crystal	symmetry	case	lab value	theory	remark	result
TlGaSSe	-	sheet	-	PET-OMAD-S (machine-learned potential)	-	mean 2D Young's modulus 53.10 N/m
CuCo	P-6m2	+1.6% [11-20] uniaxial strain, lateral dimensions fixed	-	DFT (PBEsol)	-	average nearest-neighbour interatomic distance 2.467 angstrom; shortest bond length from Co to its first coordination sphere 2.467 angstrom; longest Co bond length in the first coordination shell 2.531 angstrom
WHfO4	Pc	-	-	DFT (PBEsol)	-	mean density of states in a window of roughly ±0.4 eV centred on E_F 0.336 states/eV per atom
Cs4ZnHgCl8	Pm	-	-	DFT (PBEsol)	-	heat of formation -1.60 eV/atom
Mo2CrVN4	P-3m1	(0001) biaxial strain, ε = -3.6%	-	DFT (PBE)	doubtful	mean density of states in a window of roughly ±0.2 eV centred on E_F 0.567 states/eV per atom; energy relative to the unstrained structure 55.12 meV/atom; average in-plane stress (tensile positive) -28.04 GPa
Ta2O5	Cmmm	+1.6% axial strain in the [100] direction	unstrained Ta2O5 (Pmmm): volume 12.73 Å³/atom (diffraction)	r2SCAN meta-GGA	-	volume 14.0 A^3/atom
CdTe	-	-	highest zone-centre phonon 141 cm⁻¹ (Raman scattering)	DFT (PBE)	without LO-TO splitting	top zone-centre optical mode 132 cm-1
Ni4YLuSi4	C2/m	(001) biaxial strain, ε = +1.5%	-	DFT (PBEsol)	-	calculated bandgap 0.00 eV
ordered CdSe0.625Te0.375	P3m1	(0001) biaxial strain, ε = -2%	-	r2SCAN meta-GGA	-	calculated bandgap 0.44 eV
Al4Se3S	P3m1	-	-	PBE+D3(BJ)	-	heat of formation -0.71 eV/atom
rock-salt CsF	Fm-3m	(001) biaxial strain, ε = +2%	-	PBEsol+D3	-	softest optical mode frequency at q = 0 (negative if unstable) 91.59 cm-1
Zn5S3Se2	R3m	at 2 GPa	-	DFT (PBEsol)	-	volume 19.9 A^3/atom
Cd4CaSrP4	C2/m	-	-	PET-OMAD-S (machine-learned potential)	-	incompressibility 56 GPa
HfSiO4	F-43m	-	-	GW (G0W0@LDA)	-	calculated direct gap E_g,dir 7.346 eV
InSbSeTe2	-	sheet	-	DFT (PBE)	doubtful	ionization energy 5.38 eV
rock-salt ZnO	-	-	ZnO (phase not stated): band gap 3.25 eV (nominal ZnOx contact layer)	HSE06@PBE	-	calculated bandgap 2.58 eV
AuYH4	Cmmm	at 4.5 GPa	-	r2SCAN meta-GGA	-	calculated bandgap 0.00 eV
SnInAg6	P4/mmm	-	-	LDA (VWN)	-	mean density of states in a window of roughly ±0.2 eV centred on E_F 0.287 states/eV per atom
CuZn3O4	C2/m	-1.5% biaxial strain in the (001) plane	-	HSE06 hybrid DFT	-	magnetic moment per atom 0.12 μB per atom
CuPt-ordered In2AsSb	R3m	-	-	DFT (PBE)	-	lattice parameter a 4.521 angstrom; c 22.17 angstrom; ρ_calc 5.411 g/cm^3; average nearest-neighbour interatomic distance 2.722 angstrom
rhombohedral FeBiO3	-	under biaxial strain of +3.6% in the (0001) plane, other dimensions fixed	-	MACE-MPA-0 (machine-learned potential)	-	energy relative to the unstrained structure 30.34 meV/atom; average in-plane stress (tensile positive) 9.392 GPa
Zn2CdSeTe2	Cm	(010) biaxial strain, ε = -1.2%	-	vdW-DF2	-	hole eff. mass (directional harmonic avg.) 0.169 m₀
HfPbCa2O6	I4/m	-	-	PET-OMat-S (machine-learned potential)	without LO-TO splitting	top zone-centre optical mode 746 cm-1
Ti2HfN3	I4/mmm	(001) biaxial strain, ε = +1.5%	-	PET-MAD-S 1.6 (machine-learned potential)	-	energy relative to the unstrained structure 8.342 meV/atom; average in-plane stress (tensile positive) 8.262 GPa
HfSnSe2Te2	-	sheet	-	HSE03	doubtful: this k-mesh is coarse for a metal	work function φ 5.51 eV
NbTa5C3	Cm	(100) biaxial strain, ε = -2%	-	PET-MAD-S 1.6 (machine-learned potential)	-	volume 13.5 A^3/atom
InS	-	two-dimensional crystal, uniaxial strain of -2.4% parallel to the shortest primitive vector	-	DFT (PBEsol)	-	ionization energy 6.44 eV
ordered Sn0.2Si0.8C	I-4m2	(100) biaxial strain, ε = -0.75%	-	DFT (PBE)	-	energy relative to the unstrained structure 2.025 meV/atom; average in-plane stress (tensile positive) -3.688 GPa
YOs4P12	Im-3	-	-	MACE-MPA-0 (machine-learned potential)	-	longitudinal wave velocity of the polycrystalline aggregate 6.631 km s⁻¹; transverse acoustic velocity v_T in polycrystalline form 3.711 km s⁻¹; θ_D from the mean sound velocity 492.7 K
MoNb2TiN4	P2/m	-	-	LAK	-	mean density of states in a window of roughly ±0.2 eV centred on E_F 0.253 states/eV per atom
NbZrN2	Amm2	-	-	DFT (PBE)	-	mean density of states in a window of roughly ±0.4 eV centred on E_F 0.380 states/eV per atom
PbNiCoS4	Cm	-	-	MACE-MPA-0 (machine-learned potential)	-	heat of formation -0.22 eV/atom